formula & space group & case & measured & theory & remark & result \\
\hline
Pb$_5$SSe$_2$Te$_2$(010) slab & Imm2 & 9.3 Å thin film & - & MACE-MPA-0 (machine-learned potential) & - & surface energy γ 0.17 J m⁻² \\
B3Si & Imma & Tl substituting for Si (site 1 of 2), 1 in 16 & undoped B3Si (Imma): band gap = 2.0 eV (diffuse reflectance) & GW (G₀W₀@HSE06) & doubtful & calculated largest E$_g$ near the Fermi energy 0.859 eV \\
Ta$_2$NbO$_6$ & P4$_2$/mnm & - & - & HSEsol & - & density of states N(E) averaged over approximately E$_F$ ± 0.4 eV 0.220 states/eV per atom \\
GaAl$_4$B$_3$P$_8$ & Cm & neutral missing P atom (site 5 of 6), simulation box of 32 atoms & - & HSEsol & doubtful: the run may have ended in a false, metastable or unconverged electronic or spin state & calculated largest E$_g$ near the Fermi energy 0.574 eV; calculated HOMO-LUMO energy gap ΔE$_{HL}$ 0.000 eV; total spin magnetic moment of the cell 0.000 Bohr magnetons; maximum atom-resolved spin moment 0.000 Bohr magnetons \\
SrCa$_2$Al & P4/mmm & neutral missing Al atom, simulation box of 32 atoms & - & DFT (r2SCAN) & - & density of states N(E) averaged over approximately E$_F$ ± 0.4 eV 0.883 states/eV per atom \\
α′-digallium trisulfide & Cc & Ge incorporated on the Ga sublattice (site 2 of 2), 1/12 substitution & - & DFT (r2SCAN) & - & lattice constant a 11.33 Å; b-axis lattice constant 6.445 Å; length of lattice vector c 7.103 Å; average bond length at the dopant site (4 nearest neighbors) 2.398 Å; relative change in volume per atom 1.284 % \\
Tl2ReCl6 & Fm-3m & (111) surface, 11.2 Å film & - & DFT (PBEsol) & not the ground state & surface energy γ 0.05 J m⁻² \\
delafossite AgInO2 & R-3m & Lu substituting for In, 1 in 7 & - & DFT (LDA) & doubtful: it includes the strain energy of another functional's geometry & substitution energy E$_{sub}$ -4.59 eV \\
Bi$_2$Sb$_2$Se$_3$Te$_3$ & - & I incorporated on the Se sublattice (3-fold site) in a sheet, 1/6 substitution & - & DFT (r2SCAN) & - & substitution energy E$_{sub}$ 0.17 eV \\
Sc$_2$AlNbO$_7$(010) slab & Cm & 13.3 Å thin film & - & HSEsol & - & calculated direct gap E$_g$,dir 5.409 eV \\
Mg2Zn3SSe4 & R3m & (11-20) surface, 8.0 Å film & - & HISS & - & ionisation energy 6.89 eV \\
RbMnI$_3$ & P-1 & - & - & PBEsol+DMFT & - & maximum long-time d-shell magnetic moment in the paramagnetic phase 4.850 Bohr magnetons; maximum short-time (τ = 0) d-shell moment 4.865 Bohr magnetons \\
YGaO$_3$ & R-3c & - & - & DD-RSH-CAM & - & calculated band gap 7.24 eV \\
Hf$_3$TiP$_4$ & - & film, in (11-20) orientation,, t ≈ 7 Å, outermost P atoms replaced with As & - & DFT (PBEsol) & - & average nearest-neighbor distance ⟨d$_{NN}$⟩ 2.458 Å; thickness between the outermost atoms 6.258 Å; nearest-neighbor distance between a substituted site and the rest of the film 2.516 Å \\
CuAu$_2$Te$_4$ & C2/m & - & - & DFT (LDA) & - & density of states N(E) averaged over approximately E$_F$ ± 0.2 eV 0.463 states/eV per atom \\
Hf$_3$Mo$_2$Pd(010) slab & Cmmm & 6.9 Å thin film & - & TM & - & density of states N(E) averaged over approximately E$_F$ ± 0.2 eV 1.093 states/eV per atom \\
V$_2$Nb$_3$Ta$_2$C$_7$ & R3m & Ge incorporated on the C sublattice (site 6 of 7), with 4.76% germanium & - & DFT (r2SCAN) & - & density of states N(E) averaged over approximately E$_F$ ± 0.4 eV 0.423 states/eV per atom \\
Sr$_2$CrN$_3$(001) slab & P-1 & 6.0 Å thin film & - & hybrid DFT (HSE06) & - & calculated band gap 2.45 eV \\
IrNi$_5$Zn$_4$ & P4/mmm & - & - & DFT (r2SCAN) & - & volume 11.7 Å³/atom \\
Ba$_2$TiNbO$_6$ & P4/mmm & - & - & DFT (r2SCAN) & - & lattice constant a 4.054 Å; length of lattice vector c 8.098 Å \\
VFe$_4$Al$_3$ & P4/mmm & Sn incorporated on the Al sublattice (site 2 of 2), 1/12 substitution & - & DFT (r2SCAN) & - & density of states N(E) averaged over approximately E$_F$ ± 0.4 eV 0.539 states/eV per atom; maximum atom-resolved spin moment 2.353 Bohr magnetons \\
MnAl$_2$Ge & - & film, in (001) orientation,, thickness ≈ 8 Å, indices referred to the ordered cell & - & BEEF-vdW & - & work function Φ 3.74 eV \\
CuBiO$_3$(001) slab & P2$_1$/c & 16.7 Å thin film & - & hybrid DFT (HSE06) & - & CBM depth below vacuum 4.42 eV \\
Nb$_5$Mo$_4$Ru(110) slab & P4/mmm & 9.0 Å thin film & - & SevenNet-l3i5 (machine-learned potential) & - & surface energy γ 2.17 J m⁻² \\
Zr$_5$Ge$_3$ & Fmmm & Ga incorporated on the Ge sublattice (9-fold site), 1/12 substitution & - & r2SCAN+SOC & - & density of states N(E) averaged over approximately E$_F$ ± 0.4 eV 0.874 states/eV per atom \\
TaTi$_2$Sn$_2$Se$_{10}$ & P3m1 & - & - & TM & - & density of states N(E) averaged over approximately E$_F$ ± 0.4 eV 0.314 states/eV per atom \\
Ca2BiTaO6 & R-3 & neutral O interstitial, 30-atom cell, from the pure elements & - & hybrid DFT (HSE06) & doubtful: the cells may differ in a second way, such as a distortion that only some of them made, so their differences needn't come from the stated change & formation energy 0.43 eV \\
InGa$_3$Al$_2$As$_6$ & P1 & Sn incorporated on the As sublattice (site 6 of 6), 1/12 substitution & - & hybrid DFT (HSE06) & doubtful: it includes the strain energy of another functional's geometry & substitution energy E$_{sub}$ 2.55 eV \\
Cs$_3$H$_2$F & Immm & - & - & SCAN+rVV10 & - & hole effective mass m$_h$* harmonically averaged over directions 1.226 m_0 \\
ScPtAgIn & - & film, in (110) orientation,, t ≈ 12 Å, outermost Ag atoms replaced with Li & - & DFT (PBEsol) & - & average nearest-neighbor distance ⟨d$_{NN}$⟩ 2.712 Å; thickness between the outermost atoms 11.89 Å; nearest-neighbor distance between a substituted site and the rest of the film 2.723 Å \\
LaRh$_6$Si$_3$Sb & P-6m2 & Ge incorporated on the Si sublattice, 1/9 substitution & - & r2SCAN-L & doubtful: it includes the strain energy of another functional's geometry & substitution energy E$_{sub}$ 0.35 eV \\
Cs$_2$K$_2$OsO$_4$ & C2/m & Sb incorporated on the Os sublattice, 1/4 substitution & - & hybrid DFT (HSE06) & - & calculated largest E$_g$ near the Fermi energy 1.016 eV; calculated HOMO-LUMO energy gap ΔE$_{HL}$ 0.805 eV; total spin magnetic moment of the cell 7 Bohr magnetons; maximum atom-resolved spin moment 1.004 Bohr magnetons \\